Calculated properties

DFT-PBEsol gives MnFeCoNi (I-4m2) (at a pressure of 3 GPa) a unit-cell edge length a of 3.445 angstrom, a c-axis lattice parameter of 6.893 angstrom, a theoretical density of 9.274 g/cm³, a nearest-neighbor distance averaged over all atoms of 2.436 angstrom, a shortest Mn–X distance (X in the first shell) of 2.436 angstrom and a maximum first-shell bond length around manganese of 2.436 angstrom. r2SCAN+D3(BJ) predicts that Sb8Se5STe6 (Cm) (+1.5% uniaxial strain along [100]) has a unit-cell edge length a of 40.40 angstrom, a cell length b of 4.128 angstrom, a c-axis lattice parameter of 7.163 angstrom, a theoretical density of 6.035 g/cm³, a nearest-neighbor distance averaged over all atoms of 2.860 angstrom and a shortest Se–X distance (X in the first shell) of 2.748 angstrom. DFT-PBEsol gives InAlPAs (Pmm2) (at 1.5 GPa) a unit-cell edge length a of 4.041 angstrom, a cell length b of 4.067 angstrom, a c-axis lattice parameter of 5.728 angstrom, a theoretical density of 4.369 g/cm³, a nearest-neighbor distance averaged over all atoms of 2.434 angstrom and a shortest P–X distance (X in the first shell) of 2.383 angstrom. r2SCAN+D3(BJ) gives C12H6S6 (C2/c) (remark: doubtful) a unit-cell edge length a of 24.07 angstrom. DFT-r2SCAN gives AgScInAl (Pmmm) (+1.5% uniaxial strain along [010]) a unit-cell edge length a of 4.314 angstrom, a cell length b of 4.231 angstrom, a c-axis lattice parameter of 4.269 angstrom, a theoretical density of 6.279 g/cm³, a nearest-neighbor distance averaged over all atoms of 3.005 angstrom and a shortest Ag–X distance (X in the first shell) of 3.005 angstrom. DFT-r2SCAN predicts that ScAl4N5 (Immm) (biaxial ε∥ = -3.6%, (001) plane) has a unit-cell edge length a of 2.807 angstrom, a cell length b of 4.049 angstrom, a c-axis lattice parameter of 14.81 angstrom, a theoretical density of 4.398 g/cm³, a nearest-neighbor distance averaged over all atoms of 1.986 angstrom and a shortest Al–X distance (X in the first shell) of 1.961 angstrom. DFT-r2SCAN predicts that Mg2ZrTiNi4Bi4 (I-4) has a unit-cell edge length a of 6.162 angstrom, a c-axis lattice parameter of 12.34 angstrom, a theoretical density of 8.921 g/cm³ and a nearest-neighbor distance averaged over all atoms of 2.627 angstrom. DFT-r2SCAN predicts that MnCoB2 (Pmc2_1) (at a pressure of 6 GPa) has a unit-cell edge length a of 2.962 angstrom, a cell length b of 3.948 angstrom, a c-axis lattice parameter of 5.366 angstrom, a theoretical density of 7.170 g/cm³ and a nearest-neighbor distance averaged over all atoms of 1.947 angstrom. DFT-HSE06 predicts that Ag5Se2Cl (C2/m) (biaxial ε∥ = +2.4%, (001) plane) has a unit-cell edge length a of 7.197 angstrom, a cell length b of 7.338 angstrom, a c-axis lattice parameter of 7.914 angstrom, a theoretical density of 6.594 g/cm³, a nearest-neighbor distance averaged over all atoms of 2.627 angstrom and a shortest Ag–X distance (X in the first shell) of 2.515 angstrom. DFT-r2SCAN predicts that Lu2TaNbO8 (P2) has a unit-cell edge length a of 5.065 angstrom, a cell length b of 5.384 angstrom, a c-axis lattice parameter of 5.254 angstrom, a theoretical density of 8.759 g/cm³, a nearest-neighbor distance averaged over all atoms of 1.967 angstrom and a β angle of the conventional unit cell of 95.87 °. DFT-r2SCAN gives CaScAl6 (P4/mmm) (-3% biaxial strain in the (001) plane) a unit-cell edge length a of 4.058 angstrom, a c-axis lattice parameter of 8.444 angstrom, a theoretical density of 2.949 g/cm³, a nearest-neighbor distance averaged over all atoms of 2.869 angstrom, a shortest Sc–X distance (X in the first shell) of 2.869 angstrom and a maximum first-shell bond length around scandium of 2.883 angstrom. DFT-PBEsol gives Rh4Co6NiRu (P-1) a unit-cell edge length a of 4.437 angstrom, a cell length b of 5.175 angstrom, a c-axis lattice parameter of 6.722 angstrom, a theoretical density of 10.81 g/cm³ and a nearest-neighbor distance averaged over all atoms of 2.477 angstrom. r2SCAN+D3(BJ) predicts that Mg2Al2S2Se3 (P-3m1) has a unit-cell edge length a of 3.800 angstrom, a c-axis lattice parameter of 15.63 angstrom, a theoretical density of 3.429 g/cm³ and a nearest-neighbor distance averaged over all atoms of 2.371 angstrom. HSE06+D3 predicts that C10H8N2S2 (P21/c) (at 4 GPa) has a unit-cell edge length a of 8.072 angstrom, a cell length b of 6.190 angstrom, a c-axis lattice parameter of 8.633 angstrom, a theoretical density of 1.850 g/cm³, a nearest-neighbor distance averaged over all atoms of 1.232 angstrom and a shortest S–X distance (X in the first shell) of 1.712 angstrom. DFT-r2SCAN predicts that Ag3NbO4 (I-42m) has a unit-cell edge length a of 5.087 angstrom, a c-axis lattice parameter of 10.09 angstrom, a theoretical density of 6.113 g/cm³ and a nearest-neighbor distance averaged over all atoms of 2.036 angstrom. r2SCAN+rVV10 gives GeAs2Te4 (R-3m) (+1% biaxial strain in the (0001) plane) a unit-cell edge length a of 4.130 angstrom, a c-axis lattice parameter of 39.85 angstrom, a theoretical density of 6.202 g/cm³, a nearest-neighbor distance averaged over all atoms of 2.887 angstrom, a shortest Te–X distance (X in the first shell) of 2.843 angstrom and a maximum first-shell bond length around tellurium of 3.011 angstrom. As measured, unstrained GeAs2Te4 (trigonal, R-3m) has a = 4.083, c = 40.38 Å and a density of 6.26 g/cm³ (X-ray density). DFT-HSE06 predicts that Rb2TiWN4 (I-4) has a unit-cell edge length a of 5.923 angstrom, a c-axis lattice parameter of 8.506 angstrom, a theoretical density of 5.105 g/cm³, a nearest-neighbor distance averaged over all atoms of 2.173 angstrom, a shortest W–X distance (X in the first shell) of 1.851 angstrom and a maximum first-shell bond length around tungsten of 1.851 angstrom. HSE06+D3 gives C13H16Ru (P2_12_12_1) (at a pressure of 2 GPa) a unit-cell edge length a of 7.446 angstrom, a cell length b of 10.57 angstrom, a c-axis lattice parameter of 11.70 angstrom, a theoretical density of 1.972 g/cm³, a nearest-neighbor distance averaged over all atoms of 1.130 angstrom and a shortest C–X distance (X in the first shell) of 1.077 angstrom. As measured, C13H16Ru (P212121) has a = 7.83, b = 11.043, c = 12.354 Å (single crystal, 150 K, single-crystal X-ray diffraction, on the paper's own axes). DFT-r2SCAN gives Ge3Si4C3 (Cm) a unit-cell edge length a of 18.37 angstrom, a cell length b of 3.350 angstrom, a c-axis lattice parameter of 4.805 angstrom, a theoretical density of 4.258 g/cm³, a nearest-neighbor distance averaged over all atoms of 2.014 angstrom and a β angle of the conventional unit cell of 105.0 °. DFT-HSE06 gives La3AsS3 (P2_1/m) (+0.8% axial strain in the [001] direction) a unit-cell edge length a of 8.134 angstrom, a cell length b of 4.328 angstrom, a c-axis lattice parameter of 11.77 angstrom, a theoretical density of 4.796 g/cm³, a nearest-neighbor distance averaged over all atoms of 2.853 angstrom and a shortest La–X distance (X in the first shell) of 2.745 angstrom. DFT-HSE06 gives 15R-zinc(II) sulfide (+1.5% axial strain in the [0001] direction) a unit-cell edge length a of 3.825 angstrom, a c-axis lattice parameter of 47.76 angstrom, a theoretical density of 4.011 g/cm³, a nearest-neighbor distance averaged over all atoms of 2.354 angstrom, a shortest Zn–X distance (X in the first shell) of 2.353 angstrom and a maximum first-shell bond length around zinc of 2.371 angstrom. Measurements on unstrained ZnS (15R, R3m) find a = 3.82, c = 46.8 Å (hexagonal axes). Measurements on unstrained ZnS (phase not stated) find a density of 4.09 g/cm³ (Irtran 2). DFT-r2SCAN gives CaCu3O4 (Cmmm) (-1.5% axial strain in the [010] direction) a unit-cell edge length a of 5.453 angstrom, a cell length b of 10.67 angstrom, a c-axis lattice parameter of 3.279 angstrom, a theoretical density of 5.133 g/cm³, a nearest-neighbor distance averaged over all atoms of 1.981 angstrom and a shortest O–X distance (X in the first shell) of 1.907 angstrom. DFT-r2SCAN gives Fe2AlB2 MAB phase (+3.6% axial strain in the [100] direction) a unit-cell edge length a of 2.996 angstrom, a cell length b of 10.85 angstrom, a c-axis lattice parameter of 2.839 angstrom, a theoretical density of 5.767 g/cm³, a nearest-neighbor distance averaged over all atoms of 2.009 angstrom and a shortest B–X distance (X in the first shell) of 1.770 angstrom. Experiment gives Fe2AlB2 (Cmmm) a = 2.926, b = 11.028, c = 2.866 Å (powder X-ray diffraction, on the paper's own axes). DFT-HSE06 predicts that AgCdGaTe2Se (Cc) (biaxial ε∥ = -3%, (100) plane) has a unit-cell edge length a of 7.876 angstrom, a cell length b of 12.71 angstrom, a c-axis lattice parameter of 7.469 angstrom, a theoretical density of 5.908 g/cm³, a nearest-neighbor distance averaged over all atoms of 2.544 angstrom and a shortest Cd–X distance (X in the first shell) of 2.637 angstrom.